Simulation summary

Q: What does GGA-PBEsol give for Na2MoCl2F4 (space group C2/m)?
A: The calculated band gap is 0.33 eV.

Task: estimate the HSE result for a film with its surfaces parallel to the (010) planes of VCa2O4 (thickness: approx. 14 Å, indexing: ordered cell).
Answer: calculated band gap 3.17 eV

Q: What does AM05 give for Ba2RhH5 (space group I4mm)?
A: The calculated band gap is 0.39 eV.

Q: What does HSE give for a (010) slab of orthorhombic InCuAg4 (space group Amm2, No. 38) (7.4 Å slab)?
A: The calculated band gap is 0.00 eV.

Q: What does HSE give for a (001) slab of orthorhombic AuLa2 (space group Pnma, No. 62) (9.4 Å slab)?
A: The calculated band gap is 0.00 eV.

Task: estimate the GGA-PBEsol result for Ti2RuNiGe2 (space group Pmn21).
Answer: calculated band gap 0.00 eV

Q: What does GGA-PBEsol give for triclinic Ni3Pt2Co2 (space group P-1, No. 2)?
A: The calculated band gap is 0.00 eV.

Q: What does HISS+SOC give for a 2D sheet of monoclinic ZrTeS4 (space group P2/m, No. 10) (N = 2 layers) (remark: doubtful: the k-points may have missed a band edge, or a crossing of bands)?
A: The calculated band gap is 1.79 eV.

Q: What does GGA-PBEsol give for the (11-20) surface of KCdBiCl6 (space group P312) (13.8 Å film)?
A: The calculated band gap is 3.55 eV.

In experiments on bulk Al3Mn (phase not stated), the band gap is 0 eV (metallic, no gap).
Q: What does HSE give for a (100) slab of tetragonal Al3Mn (space group P42/mnm, No. 136) (12.4 Å slab)?
A: The calculated band gap is 0.00 eV.

Q: What does HSE give for a film with its surfaces parallel to the (11-20) planes of GaCuMn (thickness of about 8 Å, with substitution of the outermost Cu by Ni)?
A: The calculated band gap is 0.00 eV.

Q: What does HSE give for a (11-20) slab of rhombohedral AuCa2O2Br (space group R-3m, No. 166) (5.7 Å slab)?
A: The calculated band gap is 3.30 eV.

Q: What does HSE give for a (11-20) slab of trigonal CuAg5 (space group P-3m1, No. 164) (8.5 Å slab)?
A: The calculated band gap is 0.00 eV.

Q: What does SCAN+rVV10 give for rhombohedral Zn4SiGe3O12 (space group R3, No. 146)?
A: The calculated band gap is 2.75 eV.

Q: What does HSE give for orthorhombic BaCaCdPBi (space group Cmc21, No. 36)?
A: The calculated band gap is 0.86 eV.

Task: estimate the N12-SX result for monoclinic Pb4S3Se (space group P21/m, No. 11).
Answer: calculated band gap 1.01 eV

Q: What does EV93 give for a (101) slab of tetragonal Tl2SeCl2Br4 (space group I4/m, No. 87) (11.6 Å slab)?
A: The calculated band gap is 2.12 eV.

Q: What does GGA-PBEsol give for monoclinic AuLa4Br5 (space group C2/m, No. 12)?
A: The calculated band gap is 0.00 eV.

Task: estimate the TASK result for a (001) slab of orthorhombic Ga2Os (space group Fddd, No. 70) (6.5 Å slab).
Answer: calculated band gap 0.00 eV

Task: estimate the HSE result for double perovskite ReLa2LiO6.
Answer: calculated band gap 1.42 eV

Q: What does M06 give for Ba3CaTe3Se (space group Amm2)?
A: The calculated band gap is 2.98 eV.

Task: estimate the HISS result for monoclinic SnGeS2Se2 (space group P21/m, No. 11).
Answer: calculated band gap 1.31 eV

Task: estimate the MS-B86bl result for a (100) slab of tetragonal SnNi2LaP (space group P4/nmm, No. 129) (10.6 Å slab).
Answer: calculated band gap 0.00 eV

Task: estimate the r²SCAN result for a (11-20) slab of hexagonal GaMn4C2As (space group P-6m2, No. 187) (7.3 Å slab).
Answer: calculated band gap 0.00 eV

Task: estimate the HSE result for hexagonal Ti4C2GeSn (space group P-6m2, No. 187).
Answer: calculated band gap 0.00 eV

Q: What does DD-r2SCANH give for tetragonal SnAl4SiTe2 (space group I-4, No. 82)?
A: The calculated band gap is 1.59 eV.

Task: estimate the LDA result for ScHfP2 (space group I41/amd).
Answer: calculated band gap 0.00 eV

Q: What does LDA give for the (10-11) surface of Nb4VSn2 (space group R-3m) (8.0 Å film)?
A: The calculated band gap is 0.00 eV.

In experiments on Cu2GeS3 (Cc), the band gap is 1.59 eV (exciton photoluminescence).
Task: estimate the TPSSh result for monoclinic Cu2GeS3 (space group Cc).
Answer: calculated band gap 0.94 eV

Q: What does HSE give for a (010) slab of monoclinic Mn3NaO6 (space group C2/m, No. 12) (12.6 Å slab)?
A: The calculated band gap is 1.22 eV.

Experiment gives Al0.2In0.8P (P63mc) a band gap of 1.8 eV (nanostructure, 300 K, broad cathodoluminescence peak assigned to the shell).
Task: estimate the HSE result for a (100) slab of tetragonal AlIn4P5 (space group I-4m2, No. 119) (6.1 Å slab).
Answer: calculated band gap 1.17 eV

Task: estimate the HSEsol result for a (010) slab of orthorhombic Hg3STe2 (space group Imm2, No. 44) (6.7 Å slab).
Answer: calculated band gap 1.47 eV